DFT results

Q: What does DFT (PBEsol) give for the Sn<sub>i</sub><sup>0</sup> defect in Ba<sub>4</sub>SrSn<sub>3</sub>O<sub>12</sub> (space group Im-3m, no. 229) (40-atom cell)?
A: The largest displacement magnitude among host-lattice atoms is 0.751 Å.

Q: What does DFT (PBEsol) give for D019 WIr<sub>3</sub> (space group P6<sub>3</sub>/mmc, no. 194)?
A: The DOS near E<sub>F</sub> (about ±0.4 eV) is 0.567 states/eV per atom.

Q: What does DFT (r2SCAN) give for Ti substituting for Cr in Hf2CrSi2 (space group P4/mbm) (1 in 6)?
A: The lattice parameter a is 6.513 Å, the length of lattice vector c is 3.796 Å, the average distance from the dopant site to its 4 nearest neighbors is 2.591 Å and the change in cell volume per atom is 1.264 %.

Q: What does hybrid DFT (HSE06) give for the V<sub>Hg</sub><sup>0</sup> defect in LaPdHg (space group P31m, no. 157) (27-atom cell)?
A: The DOS near E<sub>F</sub> (about ±0.4 eV) is 0.588 states/eV per atom.

Q: What does hybrid DFT (HSE06) give for the V<sub>O</sub><sup>0</sup> defect (next to 2 Rh) in Ba<sub>4</sub>RhO<sub>6</sub> (space group I4/mmm, no. 139) (33-atom cell, from the pure elements) (remark: doubtful: it includes the strain energy of another functional's geometry)?
A: The E<sub>form</sub> is 2.30 eV.

Task: estimate the HISS+SOC result for the (100) facet of Ca<sub>2</sub>CdAsBi (space group Cmc2<sub>1</sub>, no. 36) (8.9 Å film).
Answer: calculated E<sub>g</sub> 0.59 eV

Task: estimate the DFT (r2SCAN) result for a neutral In-on-Sn antisite in Sr2PdIn2Sn4 (space group I4/mmm) (36-atom cell).
Answer: largest displacement magnitude among host-lattice atoms 0.096 Å

Q: What does DFT (r2SCAN) give for the Pd<sub>i</sub><sup>0</sup> defect in Ba<sub>6</sub>PdAu<sub>2</sub>Ag (space group R3, no. 146) (30-atom cell)?
A: The DOS near E<sub>F</sub> (about ±0.4 eV) is 0.643 states/eV per atom.

Task: estimate the DFT (PBEsol) result for the (10-11) facet of Ag<sub>4</sub>In (space group R-3m, no. 166) (5.1 Å film).
Answer: DOS near E<sub>F</sub> (about ±0.2 eV) 0.299 states/eV per atom

Q: What does MACE-MPA-0 (machine-learned potential) give for the (110) facet of CrMnCoSi (space group F-43m, no. 216) (7.9 Å film)?
A: The surface energy σ is 2.06 J/m2.

Q: What does DFT (r2SCAN) give for TiIrGe (space group P-62m, no. 189)?
A: The DOS near E<sub>F</sub> (about ±0.4 eV) is 0.636 states/eV per atom.

Task: estimate the SevenNet-l3i5 (machine-learned potential) result for Hf substituting for Zr in ZrGaAl2 (space group P4/mmm) (1 in 8).
Answer: energy of substitution 0.39 eV

Q: What does DFT (r2SCAN) give for the v<sub>O</sub><sup>0</sup> defect (site 3 of 8) in HfTi<sub>2</sub>VO<sub>8</sub> (space group Cm, no. 8) (36-atom cell, from the pure elements)?
A: The E<sub>form</sub> is 4.76 eV.

Q: What does DFT (PBEsol) give for NiAg<sub>8</sub>In<sub>5</sub> (space group Pm, no. 6)?
A: The DOS near E<sub>F</sub> (about ±0.4 eV) is 0.342 states/eV per atom.

Q: What does DFT (PBEsol) give for the (010) surface of ZrPdSn (space group Pnma) (9.0 Å film)?
A: The surface energy σ is 1.62 J/m2.

Q: What does DFT (PBEsol) give for the Sc<sub>La</sub> defect in LaIrH<sub>6</sub> (space group R-3m, no. 166) (1 in 4)?
A: The lattice parameter a is 4.589 Å, the length of lattice vector c is 11.58 Å, the average distance from the dopant site to its 12 nearest neighbors is 2.441 Å and the change in cell volume per atom is -2.420 %.

Q: What does MS0 give for the (001) surface of LiCaAs (space group Pnma) (15.7 Å film)?
A: The ionization potential is 2.65 eV.

Task: estimate the DFT (r2SCAN) result for the V<sub>W</sub><sup>0</sup> defect (site 2 of 2) in Ta<sub>2</sub>W<sub>3</sub>C<sub>5</sub> (space group Amm2, no. 38) (30-atom cell).
Answer: average outward breathing displacement of the defect's nearest neighbours 0.148 Å and largest displacement magnitude among host-lattice atoms 0.199 Å

Q: What does AM05 give for CsRb<sub>3</sub>Au<sub>4</sub> (space group R-3m, no. 166)?
A: The CBM effective mass is 0.25 m_e.

Q: What does DFT (r2SCAN) give for LiFeHfTiO<sub>6</sub> (space group R3, no. 146)?
A: The G<sub>H</sub> is 64.19 GPa, the aggregate Young's modulus Y (VRH) is 168.3 GPa, the c<sub>11</sub> is 283.1 GPa, the c<sub>12</sub> is 131.0 GPa, the c<sub>13</sub> is 75.46 GPa and the c<sub>33</sub> is 225.9 GPa.

Q: What does BEEF-vdW give for the (001) surface of AgBS2 (space group C2/c) (9.2 Å film)?
A: The EA is 4.33 eV.

Q: What does DFT (r2SCAN) give for the Mn<sub>Cu</sub> defect in černýite (copper cadmium tin sulfide) (1 in 8)?
A: The lattice parameter a is 5.616 Å, the length of lattice vector c is 10.98 Å, the average distance from the dopant site to its 4 nearest neighbors is 2.410 Å and the change in cell volume per atom is 2.165 %.

Task: estimate the DFT (r2SCAN) result for CoNi (space group Pnma, no. 62).
Answer: magnetic moment per atom 1.30 μB per atom
Experiment gives CoNi (alloy, Fm-3m) a saturation moment per atom of 1.235 μB (magnetic induction).

Q: What does HSE12s give for MgCr2O4 (space group Cmcm) (remark: not the ground state)?
A: The calculated widest gap in the density of states around E<sub>F</sub> is 4.156 eV, the calculated electronic gap between occupied and empty levels is 4.156 eV and the largest on-site spin moment is 2.890 Bohr magnetons.
Measurements on MgCr2O4 (Fd-3m) find a band gap of 3.47 eV (nanostructure, UV-vis absorbance). Measurements on MgCr2O4 (I41/amd) find an ordered moment of 1.94 μB (for Cr, neutron diffraction).

Q: What does DFT (PBEsol) give for the Hg<sub>Ga</sub> defect in MnGa<sub>4</sub> (space group R-3m, no. 166) (1 in 24)?
A: The DOS near E<sub>F</sub> (about ±0.4 eV) is 0.372 states/eV per atom, the M<sub>tot</sub> per cell is 0.000 Bohr magnetons and the largest on-site spin moment is 1.013 Bohr magnetons.

Q: What does HISS give for the (110) facet of Zr<sub>8</sub>N<sub>3</sub>O<sub>2</sub> (space group C2/m, no. 12) (16.5 Å film)?
A: The calculated E<sub>g</sub> is 0.00 eV.

Task: estimate the DFT (PBEsol) result for ScMo<sub>3</sub>Fe<sub>8</sub> (space group P3m1, no. 156) (remark: doubtful).
Answer: DOS near E<sub>F</sub> (about ±0.4 eV) 1.283 states/eV per atom, spin polarization near E<sub>F</sub> 1.80 % and largest on-site spin moment 1.156 Bohr magnetons

Task: estimate the BEEF-vdW result for the (010) surface of Nb5TiC6 (space group C2/m) (4.7 Å film).
Answer: calculated E<sub>g</sub> 0.00 eV

Task: estimate the GAM result for a (110) film of MnAu2Zn (about 9 Å thick).
Answer: magnetic moment per atom 1.12 μB per atom

Task: estimate the DFT (PBEsol) result for SrCu<sub>2</sub>Se<sub>2</sub> (space group P-3m1, no. 164).
Answer: E<sub>form</sub> -0.84 eV/atom

Q: What does optB86b-vdW give for TiSn<sub>2</sub>PtS<sub>8</sub> (space group P2/m, no. 10)?
A: The DOS near E<sub>F</sub> (about ±0.4 eV) is 0.218 states/eV per atom.

Q: What does MACE-MPA-0 (machine-learned potential) give for the Zn<sub>Ge</sub> defect in YFeGe (space group I4/mmm, no. 139) (1 in 10)?
A: The energy of substitution is 1.37 eV.